First-principles data

At the DFT-PBEsol level, a 2D sheet of TaPtS4 shows a work function φ of 5.17 eV. At the DFT-PBE level, the (111) surface plane of fcc Sn (slab thickness = 13.7 Å) shows a work function φ of 3.85 eV. In experiments on Sn (phase not stated), the work function is 4.42 eV (polycrystal, not well substantiated, contact potential difference). At the DFT-PBEsol level, the (11-20) surface plane of hexagonal VNbN2 (space group P-6m2) (slab thickness = 7.1 Å) shows a work function φ of 4.02 eV. According to DFT-r2SCAN, a (110) thin film of PtNiZn2 (t_film ≈ 9 Å, surface ∥ parent {101}_tet, Co replacing the outermost Ni) (remark: doubtful) has a work function φ of 4.80 eV. At the DFT (LDA) level, the (100) surface plane of tetragonal YMnAl (space group P4/nmm) (slab thickness = 6.3 Å) shows a work function φ of 3.24 eV. At the DFT-PBE level, the (010) surface plane of pyrite-type PdSe2 (slab thickness = 12.5 Å) shows a work function φ of 4.75 eV. As measured, PdSe2 (puckered pentagonal layered, Pbca) has a work function of 4.88 eV (film, 20 layers, Kelvin probe force microscopy). According to DFT-PBEsol, the (010) surface plane of orthorhombic ordered W0.5Mo0.5 (space group Cmme) (slab thickness = 6.7 Å) has a work function φ of 4.86 eV. According to DFT-PBE, the (100) surface plane of monoclinic Ag3In (space group C2/m) (slab thickness = 15.1 Å) has a work function φ of 4.21 eV.